Calculated properties

Bi2F7Rb (Pmmn, No. 59), non-spin-polarized by r²SCAN -> average volume per atom 18.0 Å3/atom
K2NaP (P63/mmc, No. 194) by r2SCAN+rVV10 -> average volume per atom 29.6 Å3/atom
LiTaN2 (I41/amd) by r²SCAN -> average volume per atom 10.0 Å3/atom
MgPd2Tl (Fm-3m, No. 225) by r2SCAN+rVV10 -> average volume per atom 16.9 Å3/atom
pseudowollastonite (CaSiO3) (C2/c) by r²SCAN -> average volume per atom 13.2 Å3/atom [observed: volume = 13.28 Å³/atom (diffraction)]
LaNi2Si2 (I4/mmm) by r²SCAN -> average volume per atom 16.2 Å3/atom
C4Si2Ti5 (P-3m1, No. 164), non-spin-polarized by r²SCAN -> average volume per atom 11.5 Å3/atom
GaTi4VO12 (Cmm2) by r2SCAN+rVV10 -> average volume per atom 10.2 Å3/atom